{"compound": "cubic perovskite SrSiO3", "system": "B dopant on a Si site", "method": "the study of a defect (r2SCAN, against HSE06's band edges, with one trapped carrier's self-interaction removed)", "defect formation energy (DFE) with E_F at the center of the band gap, under defect-favoring growth conditions [eV]": 1.27}
{"compound": "cubic Lu2O3", "method": "SCAN", "computed minimum vertical gap between the valence and conduction bands [eV]": 4.01, "lab value": "band gap 5.5 eV (optical edge)"}
{"compound": "alpha-P4S3", "space_group": "Pnma", "method": "r2SCAN+rVV10", "K_0 [GPa]": 11, "lab value": "bulk modulus 5.9 GPa (α, 298 K, isothermal)"}
{"compound": "BaGe3O4", "space_group": "P-62c", "method": "r²SCAN", "computed band gap [eV]": 2.52}
{"compound": "spinel ZnFe2O4", "space_group": "Fd-3m", "method": "HSE", "computed minimum vertical gap between the valence and conduction bands [eV]": 2.93, "crystallographic density D_x [g/cc]": 5.32, "E_compound − E_competing phases [meV/atom]": -4, "lab value": "smallest direct gap 2.3 eV (spinel, optical), density 5.33 g/cm³ (spinel, specific gravity)"}
{"compound": "L10 MnPt", "system": "(110) slab", "method": "r²SCAN", "surface energy per unit area [J/m²]": 2.09}
{"compound": "SrFeSbO5", "space_group": "C2/c", "method": "HSE", "computed minimum vertical gap between the valence and conduction bands [eV]": 3.98}
{"compound": "Ba2P2S5", "space_group": "Pca21", "method": "derived from HSE06, and from the study of doping limits (r2SCAN+rVV10, against HSE06's band edges)", "width of the Fermi-level window between the doping limits [eV]": 0.21}
{"compound": "CsBiO2", "space_group": "C2/c", "method": "r²SCAN", "mean atomic volume [Å^3/atom]": 24.6}
{"compound": "Ti2GaN", "space_group": "P63/mmc", "method": "r²SCAN", "modulus of elasticity in shear [GPa]": 120, "Young's modulus E [GPa]": 292}
{"compound": "Ni7InS16", "space_group": "R-3", "method": "r²SCAN", "enthalpy of formation [eV/atom]": -0.41}
{"compound": "InSiTe3", "space_group": "P-31m", "method": "r2SCAN+rVV10", "crystallographic density D_x [g/cc]": 5.58, "E_compound − E_competing phases [meV/atom]": -40, "E_coh per atom [eV/atom]": 3.29}
{"compound": "IrSbSe4", "space_group": "C2/m", "method": "G0W0 from r2SCAN", "computed electronic energy gap E_g in the G0W0 approximation [eV]": 0.98}
{"compound": "MnGe2Se4", "space_group": "C2/m", "method": "HSE", "computed band gap [eV]": 0.52}
{"compound": "TmPd6Si4", "space_group": "P-6m2", "method": "r²SCAN", "modulus of elasticity in shear [GPa]": 57, "Young's modulus E [GPa]": 153}
{"compound": "In2GeSe", "space_group": "R-3m", "method": "r2SCAN+rVV10", "net magnetization [μB/atom]": 0.00}
{"compound": "Tc3Ni", "space_group": "P6_3/mmc", "system": "(0001) slab", "method": "the study of adsorption in the RPA (on RPBE's orbitals and structures)", "E_top − E_other for CO (RPA, most favorable other site) [eV]": -0.09}
{"compound": "Ag2ZnSnS4", "space_group": "I-42m", "method": "an optimally tuned hybrid with spin-orbit coupling", "computed band gap [eV]": 1.61}
{"compound": "CuPtTe4", "space_group": "P2/m", "method": "r2SCAN+rVV10", "mean atomic volume [Å^3/atom]": 24.4}
{"compound": "Pb8Ti8O23", "space_group": "Pm", "method": "r2SCAN+U", "remark": "the crystal is unstable", "energy required to liberate one O2 molecule [eV per molecule]": 4.39}
{"compound": "YTe2", "space_group": "C2/m", "method": "r²SCAN", "enthalpy of formation [eV/atom]": -1.36}
{"compound": "Co3Si", "space_group": "P6_3/mmc", "method": "r²SCAN", "crystallographic density D_x [g/cc]": 8.05, "E_compound − E_competing phases [meV/atom]": 98, "E_coh per atom [eV/atom]": 4.83, "Fermi-level density of states [per eV per atom]": 0.55}
{"compound": "Hf2CP", "space_group": "P63/mmc", "method": "r²SCAN", "crystallographic density D_x [g/cc]": 10.95, "E_compound − E_competing phases [meV/atom]": 25, "E_coh per atom [eV/atom]": 7.17, "Fermi-level density of states [per eV per atom]": 0.37}
{"compound": "Ag2CdGeTeSe3", "space_group": "P1", "method": "the study of doping limits (r2SCAN+rVV10, against HSE06's band edges)", "E_pin(p-type) − E_VBM [eV]": 0.32, "E_C − E_F at the n-type doping limit [eV]": 0.31}